First-principles data

hexagonal cadmium cobalt germanide (CdCo₃Ge₂) in P6/mmm by LDA -> density of states within about 0.2 eV of the Fermi energy 1.011 states/eV per atom, largest local magnetic moment (spin contribution) 0.123 μB
rhombohedral ordered HgS₀.₂Se₀.₂Te₀.₆ in R3m by PBEsol (remark: without LO-TO splitting) -> top zone-centre optical mode 241 cm-1
rhombohedral ordered Ba₀.₅Sr₀.₅I₁.₅Cl₀.₅ in R3m by r2SCAN -> E_form -2.3 eV/atom
hexagonal barium silver tin arsenide (Ba₂Ag₂SnAs) in P6̄m2 by PBEsol -> density of states within about 0.2 eV of the Fermi energy 0.575 states/eV per atom, intraband plasma frequency ωp (isotropic average) 2.924 eV, Drude plasma frequency for light polarized in the basal plane 3.562 eV, c-axis unscreened plasma energy 0.534 eV, (ρλ)_avg over directions 32.08 10⁻¹⁶ Ω m², in-plane ρ0 × λ (⊥ c) 22.98 10⁻¹⁶ Ω m²
triclinic Ag1 In1 Se3 Sn1 Te1 in P1 by r2SCAN -> hole conductivity effective mass (directional harmonic mean) 0.273 m_e, highest phonon frequency at q = 0 for the cell used in the calculation 225.2 cm-1, AgInSnTe₄–AgInSnSe₄ mixing energy (I4̄ endmembers as reference) 5.117 meV atom⁻¹
Co2C in Pnnm, +2.4% uniaxial strain along [100] by PBEsol (remark: without LO-TO splitting) -> top zone-centre optical mode 712 cm-1
rhombohedral calcium rhodium arsenide (Ca₂Rh₃As) in R3̄m by PET-OMAD-S (machine-learned potential) -> bulk modulus 123 GPa
tetragonal iron hafnium silicide (Fe₄HfSi₃) in P4/mmm, -2% isotropic strain within the (001) plane by HSE06 -> V/N 11 Å³/atom
8H-silicon carbide, P = 2.5 GPa by r2SCAN -> relative volume change -1.071 %
2H-copper aluminum oxide in P6₃/mmc, +1.6% isotropic strain within the (101̄0) plane by r2SCAN (remark: without LO-TO splitting) -> top zone-centre optical mode 840 cm-1; vs experiment: unstrained CuAlO2 (delafossite, R-3m): highest zone-centre phonon = 767 cm⁻¹ (powder, Raman spectroscopy)
Re9C2N in P-62m by rVV10 (remark: doubtful: it includes the strain energy of another functional's geometry) -> Re₃N–Re₃C mixing energy (P6̄m2 endmembers as reference) -7.123 meV atom⁻¹
tetragonal scandium bismuth sulfide (ScBiS) in P4/nmm by HSE06 -> theoretical band-gap energy 0.0 eV